Calculated properties

ε-indium monoselenide, [11-20] axis strained uniaxially by +1%
functional: DFT (LDA)
elastic strain energy: 0.481 meV per atom
uniaxial tensile stress (negative in compression): 0.564 GPa

monoclinic Nb6C2ON3 [Cm, No. 8], -2.4% biaxial strain parallel to (001)
functional: SevenNet-l3i5 (machine-learned potential)
remark: without LO-TO splitting
highest optical phonon frequency at Γ: 718 cm-1

Ca3La3As2PS3 [Cm]
functional: DFT-PBEsol
remark: doubtful
mean electronic dielectric constant ε_∞: 9.975
static refractive index n(0) averaged over directions: 3.158

rhombohedral Zn2Ga3ScO8 [R-3m, No. 166]
functional: DFT-HSE06
theoretical minimum direct band gap: 4.495 eV

orthorhombic BaMgO2 [Pnma, No. 62]
functional: r2SCAN+rVV10
remark: doubtful: it includes the strain energy of another functional's geometry
relative energy E_rel (reference: P4/nmm structure): 43.06 meV per atom

monoclinic Sc4SiSeS2 [P2/m, No. 10]
functional: PET-OMat-S (machine-learned potential)
lowest zone-center optical phonon frequency (negative if imaginary): 119.4 cm-1

ZrHfSe2Te2 [P2/m]
functional: r2SCAN+rVV10
N(E) within ~0.2 eV of E_F: 0.093 states/eV per atom

hexagonal TiPtAl [P63/mmc, No. 194], [11-20] axis strained uniaxially by -1.2%
functional: r2SCAN-L
N(E) within ~0.2 eV of E_F: 0.678 states/eV per atom

AlSb (aluminum antimonide), -2.4% biaxial strain parallel to (001)
functional: PET-MAD-S 1.6 (machine-learned potential)
remark: without LO-TO splitting
highest optical phonon frequency at Γ: 315 cm-1
experiment: unstrained AlSb (F-43m): highest zone-centre phonon 319 cm⁻¹ (infrared reststrahlen reflectivity)

trigonal NiSe2 (nickel diselenide) [P-3m1, No. 164]
functional: HSE06+D3(BJ)
volume per atom: 16.8 Å³/atom
experiment: NiSe2 (Pa-3): volume 17.65 Å³/atom (diffraction)

chalcopyrite silver aluminium selenide [I-42d, No. 122]
functional: DFT-PBEsol
volume per atom: 24.1 Å³/atom
experiment: volume 23.83 Å³/atom (diffraction)

orthorhombic Cu2SiTe3 [Imm2, No. 44]
functional: DFT-r2SCAN
heat of formation: -0.11 eV atom⁻¹

rhombohedral BeCdZn2Te4 [R3m, No. 160]
functional: MS-PBEl
remark: doubtful: the cell isn't fully relaxed
CBM effective mass: 0.12 m_0

tetragonal VRh2Ni [P4/mmm, No. 123]
functional: SevenNet-l3i5 (machine-learned potential)
heat of formation: -0.31 eV atom⁻¹

tetragonal In5GaP6 [P-4m2, No. 115]
functional: PET-MAD-S 1.6 (machine-learned potential)
compression modulus: 66 GPa

rhombohedral Na2InYI6 [R3, No. 146]
functional: DFT-PBEsol
heat of formation: -1.32 eV atom⁻¹

orthorhombic V5Pd [Cmmm, No. 65], cell parameters taken from Nb5Pd
functional: DFT-r2SCAN
remark: doubtful
avg. NN distance r_NN: 2.747 angstrom
average first-shell bond length around the V site: 2.993 angstrom

monoclinic ScIn2S4Br [C2/m, No. 12]
functional: DFT-r2SCAN
heat of formation: -1.09 eV atom⁻¹

monoclinic Hf2ZrSe6 [Cm, No. 8]
functional: DFT-r2SCAN
heat of formation: -1.48 eV atom⁻¹

CeMnSi [P4/nmm]
functional: DFT-HSE06
N(E) within ~0.4 eV of E_F: 0.720 states/eV per atom

trigonal Ga4P3As [P3m1, No. 156], +1% biaxial strain parallel to (11-20)
functional: r2SCAN+D4
theoretical energy gap: 1.35 eV
experiment: GaP0.75As0.25 (alloy, F-43m): band gap 2.12 eV (300 K, indirect, single-crystal epitaxial film, optical measurement)

orthorhombic Br4ICl3 [Imm2, No. 44]
functional: DFT (LDA)
volume per atom: 27.4 Å³/atom

β-beryllia, -1.2% biaxial strain parallel to (001)
functional: r2SCAN+rVV10
elastic strain energy: 3.037 meV per atom
average in-plane normal stress (+ tensile, − compressive): -5.243 GPa

NbVMo2 [F-43m]
functional: DFT-PBEsol
volume per atom: 15.2 Å³/atom